Simulation summary

PBE0 predicts that NaClO4 (F-43m) has a V/N of 16.7 Å³/atom. In the lab, it shows a volume of 15.88 Å³/atom (diffraction).